Mg3Al2Si3O12 in Ia-3d; B3LYP; bulk modulus K 160 GPa [experiment: bulk modulus 169.8 GPa (pyrope, 298 K, isothermal, Reuss, from equation of state)]
LaPt in Cmcm; r2SCAN, corrected for spin-orbit coupling; enthalpy of formation -1.2 eV atom⁻¹ [experiment: formation enthalpy -199 kJ/mol (298 K, high temperature calorimetry)]
CrF2 in P21/c; PBE+D3 (remark: D3 may have made this false); lattice parameter along the a axis 3.651 Å; unit-cell edge length b 4.632 Å; c 5.496 Å; beta 121.28 deg [experiment: a = 3.505 Å (diffraction cell quoted from ICSD 31827, on the paper's own axes)]
Na$_2$In$_2$GeSe$_6$ in Cc; r2SCAN0; volume per atom 29 A^3/atom [experiment: volume 28.33 Å³/atom (293 K, diffraction)]
Tl2BiP2S7 in C2/c, on the r2SCAN+rVV10 structure; G₀W₀@HSE06; calculated minimum direct band gap 3.40 eV
zinc-blende BP in F-43m; GGA-PBEsol; longitudinal elastic wave velocity 11.4 km s⁻¹; transverse sound velocity 7.37 km s⁻¹; Debye characteristic temperature 1062 K [experiment: Debye temperature 985 K]
Ba$_6$BiB$_3$S$_{12}$ in P2$_1$/c; r2SCAN+D3; volume per atom 25 A^3/atom [experiment: volume 25.68 Å³/atom (293 K, diffraction)]
YbAgGe in P$\bar{6}$2m; r2SCAN+D4; volume per atom 20 A^3/atom [experiment: volume 19.81 Å³/atom (diffraction)]
LaAuSb$_2$ in P4/nmm; r²SCAN; enthalpy of formation -0.9 eV atom⁻¹
Ni$_2$B (dinickel boride) in I4/mcm; BLYP; enthalpy of formation -0.2 eV atom⁻¹ [experiment: formation enthalpy -63.8 kJ/mol (tetragonal, 298 K)]
half-Heusler GdPdBi; r2SCANh; bulk modulus K 86 GPa
LiAl(PO$_4$)(OH) in P$\bar{1}$; GGA-PBEsol (remark: of the electrons alone, at long wavelengths); n 1.67; birefringence Δn 0.0342 [experiment: refractive index 1.613 (montebrasite, at 589 nm, least principal value)]
NaNO$_2$ (sodium nitrite) in Imm2; LDA, Reuss's bound, as under hydrostatic pressure; bulk modulus K 33 GPa [experiment: bulk modulus 21.9 GPa (single crystal, X-ray diffraction in a diamond anvil cell)]
BaSn$_5$ in P6/mmm; MS2; longitudinal elastic wave velocity 3.08 km s⁻¹; transverse sound velocity 1.65 km s⁻¹; Debye characteristic temperature 175 K [experiment: Debye temperature 182.5 K (hexagonal, AlB2-derived variant, single crystal, calorimetric, relaxation heat capacity)]
Cr5B3 in I4/mcm; rev-vdW-DF2; Cr spin magnetic moment m$_s$ 0.00 Bohr magnetons
Bi$_2$CdS$_4$ in C2/m; revPBE; lattice parameter along the a axis 13.527 Å; unit-cell edge length b 4.071 Å; c 15.503 Å; beta 115.87 deg [experiment: a = 13.12, b = 3.986, c = 14.623 Å (single crystal, 296.2 K, single-crystal X-ray diffraction, on the paper's own axes)]
Yb$_2$Ni$_{12}$P$_7$ in P$\bar{6}$; BLYP; net magnetization 0.0 Bohr magnetons per atom
perovskite BaZrS3 in Pnma; rVV10; lattice parameter along the a axis 7.169 Å; unit-cell edge length b 10.069 Å; c 7.058 Å [experiment: a = 7.061, b = 9.977 Å (distorted perovskite, Pnma setting, powder XRD, on the paper's own axes)]
Sr$_2$CuO$_2$Br$_2$ in I4/mmm; BLYP (remark: it relaxed far from the starting structure); calculated bandgap energy 0.0 eV
TmPO$_4$ (thulium phosphate) in I4$_1$/amd; LAK; isotropic modulus of rigidity 73.7 GPa; tensile modulus (isotropic) 192 GPa; Poisson coefficient ν in the isotropic approximation 0.305; second-order elastic constant C$_{11}$ 303 GPa; second-order elastic constant C$_{12}$ 34.9 GPa; second-order elastic constant C$_{13}$ 112 GPa [experiment: Young's modulus 162 GPa (polycrystal, 98% dense), Poisson's ratio 0.303 (polycrystal, 98% dense)]
Y$_5$Pb$_3$ in P6$_3$/mcm; r2SCAN+D4; lattice parameter along the a axis 9.011 Å; c 6.638 Å
Lu$_5$Sn$_3$ in P6$_3$/mcm; MS2; lattice parameter along the a axis 8.644 Å; c 6.228 Å
Sr$_2$SnSe$_5$ in P2$_1$2$_1$2, r2SCAN+rVV10 optimized structure; G₀W₀@HSE06; calculated bandgap energy 2.2 eV
monoclinic potassium chlorate in P2$_1$/m; revPBE; lattice parameter along the a axis 4.923 Å; unit-cell edge length b 5.910 Å; c 7.817 Å; beta 111.91 deg [experiment: a = 4.657, b = 5.591, c = 7.099 Å (single crystal, single-crystal X-ray diffraction, on the paper's own axes)]
cubic silicon diarsenide; RPBE; enthalpy of formation 0.1 eV atom⁻¹ [experiment: SiAs2 (Pbam): formation enthalpy -11.1 kJ/mol (298 K, direct synthesis drop calorimetry)]
MgTe2O5 in Pbcn; B3LYP; volume per atom 15 A^3/atom [experiment: volume 14.44 Å³/atom (295 K, diffraction)]
ZnBr$_2$ (zinc bromide) in I4$_1$/acd; PBE0 (remark: it relaxed far from the starting structure); calculated bandgap energy 5.6 eV
LiSrAl3N4 in P-1; GGA-PBEsol; calculated bandgap energy 2.8 eV [experiment: band gap 4.7 eV]
GdRh2Si2 in I4/mmm; DFT-LDA; enthalpy of formation -1.2 eV atom⁻¹
hexagonal chromium monohydride; LAK; lattice parameter along the a axis 2.895 Å; c 4.618 Å [experiment: a = 2.727 Å (hcp)]
hcp ruthenium; revTPSS; lattice parameter along the a axis 2.694 Å; c 4.254 Å [experiment: a = 2.71, c = 4.28 Å (hcp, 298 K)]
CrOCl (chromium(III) oxychloride) in Pmmn; revPBE (remark: it relaxed far from the starting structure; from a calculation that gave no moduli); second-order elastic constant C$_{11}$ 122 GPa; second-order elastic constant C$_{12}$ 23.9 GPa; second-order elastic constant C$_{13}$ 0.1 GPa; second-order elastic constant C$_{33}$ 0.4 GPa; second-order elastic constant C$_{44}$ 0.1 GPa; second-order elastic constant C$_{66}$ 41.4 GPa